Simulation summary

Crystal & Space group & Case & Method & Remark & Result & measured \\
\hline
tetragonal dimanganese arsenide (Mn$_2$As) & No. 129 & - & LDA & doubtful & DOS within ~0.4 eV of E$_F$ 1.213 states/eV per atom & - \\
ScFe6Ge6 & P6/mmm & spins ferromagnetic & r2SCAN & - & DOS within ~0.4 eV of E$_F$ 0.471 states/eV per atom; spin polarisation near the Fermi level -14.37 %; largest atomic spin magnetic moment 2.440 Bohr magnetons & ScFe6Ge6 (P6/mmm): ordered moment = 1.52 μB (for Fe, 2 K, powder neutron diffraction) \\
MnFeGe2 & P6/mmm & +1% biaxial strain in the (0001) plane & PBE & - & DOS within ~0.4 eV of E$_F$ 0.837 states/eV per atom; spin polarisation near the Fermi level -19.19 %; largest atomic spin magnetic moment 1.722 Bohr magnetons & - \\
tetragonal elemental iron (Fe) & No. 139 & - & PW91 & - & DOS within ~0.4 eV of E$_F$ 1.256 states/eV per atom; largest atomic spin magnetic moment 1.541 Bohr magnetons & Fe (γ (fcc), Fm-3m): ordered moment = 0.7 μB (for Fe, approximate, metastable γ-Fe at low temperature) \\
monoclinic CoPdNi$_2$Si$_8$ & No. 8 & +1.6% isotropic strain within the (010) plane & r2SCAN & - & DOS within ~0.4 eV of E$_F$ 0.209 states/eV per atom; ⟨σ$_∥$⟩ (tension positive) 4.339 GPa & - \\
InSb-IV & Cmcm & -0.8% uniaxial strain along [001] & PBE & - & DOS within ~0.4 eV of E$_F$ 0.373 states/eV per atom & - \\
cubic Ti$_4$Co$_7$Ge$_6$ & No. 229 & pressure: 6 GPa & PBE & doubtful & DOS within ~0.4 eV of E$_F$ 0.580 states/eV per atom & - \\
trigonal Al$_3$B$_5$N$_8$ & No. 156 & - & PBE+D3(BJ) & - & DOS within ~0.4 eV of E$_F$ 0.193 states/eV per atom & - \\
9R elemental lithium & - & - & PBEsol & - & DOS within ~0.4 eV of E$_F$ 0.473 states/eV per atom; total energy with respect to the face-centered cubic phase 4.65 meV/atom & - \\
W5N6 & P63/mcm & on the lattice of Ta5N6 & LDA & - & DOS within ~0.4 eV of E$_F$ 0.466 states/eV per atom & - \\
tetragonal V$_2$MoS$_6$ & No. 136 & pressure: 15 GPa & PBEsol & - & DOS within ~0.4 eV of E$_F$ 0.601 states/eV per atom & - \\
trigonal As$_2$AlB$_3$N$_6$ & No. 156 & pressure: 8 GPa & LDA & - & DOS within ~0.4 eV of E$_F$ 0.180 states/eV per atom & - \\